First-principles data

r2SCAN+D4 run on silica (SiO2) (P6322), +2.25% shear strain between [11-20] and [1-100] (remark: without LO-TO splitting) finished: top zone-centre optical mode = 1257 cm⁻¹ [lab value: unstrained SiO2 (rutile (stishovite), P42/mnm): highest zone-centre phonon = 967 cm⁻¹ (Raman scattering)]
r2SCAN+SOC run on Zn3AuSr (I4mm) finished: heat of formation = -0.41 eV per atom